| Formula | Symmetry | System | Method | Remark | Result | measured |
|---|---|---|---|---|---|---|
| BiTeF | P6₃mc, No. 186 | - | PET-MAD-S 1.6+D3(BJ) (machine-learned potential) | - | enthalpy of formation -1.2 eV per atom | - |
| K₂SBr₃I₃ | R3m, No. 160 | - | PET-OMat-S (machine-learned potential) | - | lowest ω_opt(Γ) (< 0 if imaginary) -28.10 cm^-1 | - |
| Zn₃S₂Te | P3m1, No. 156 | +2% biaxial strain in the (0001) plane | PET-OMAD-S (machine-learned potential) | - | average volume per atom 23 Å³ per atom | - |
| ordered Si₀.₅Ge₀.₅ | R3̄m, No. 166 | +3% uniaxial strain along [11-20] | Tersoff (force field) | - | lowest ω_opt(Γ) (< 0 if imaginary) 138.1 cm^-1 | - |
| fcc Co | - | - | PBE | - | single-crystal elastic constant C12 170.1 GPa; single-crystal elastic constant C44 142.8 GPa; highest spin magnetic moment among all atomic sites 1.684 Bohr magnetons | C12 160 GPa (298 K), C44 92 GPa (298 K); Co (cubic close-packed (fcc), nanocrystalline, Fm-3m): ordered moment 1.8 μB (film, 21.6 nm, for Co, 300 K, SQUID magnetometry) |
| RhCo | R3̄m, No. 166 | - | vdW-DF-cx | - | enthalpy of formation 0.1 eV per atom | - |
| Ag₆InSn | P4/mmm, No. 123 | - | revPBE | doubtful | average DOS within approximately ±0.2 eV of the Fermi level 0.345 states/eV per atom | - |
| ReMoO₆ | P4/nmm, No. 129 | -3% biaxial strain in the (001) plane | PBE | - | average volume per atom 14 Å³ per atom | - |
| MgSiN₂ | P3m1, No. 156 | - | PET-MAD-S 1.6 (machine-learned potential) | - | lowest ω_opt(Γ) (< 0 if imaginary) 226.1 cm^-1 | - |
| NaMnSiO₄ | Pnma, No. 62 | - | PBE+U | - | highest spin magnetic moment among all atomic sites 3.900 Bohr magnetons | - |
| SnSTe | P3m1 | - | r²SCAN+D3(BJ) | - | average DOS within approximately ±0.4 eV of the Fermi level 0.257 states/eV per atom | - |
| Cu₃Mg₂CdSb₄ | P4̄2m, No. 111 | at 2 GPa | PBEsol | - | average DOS within approximately ±0.2 eV of the Fermi level 0.373 states/eV per atom | - |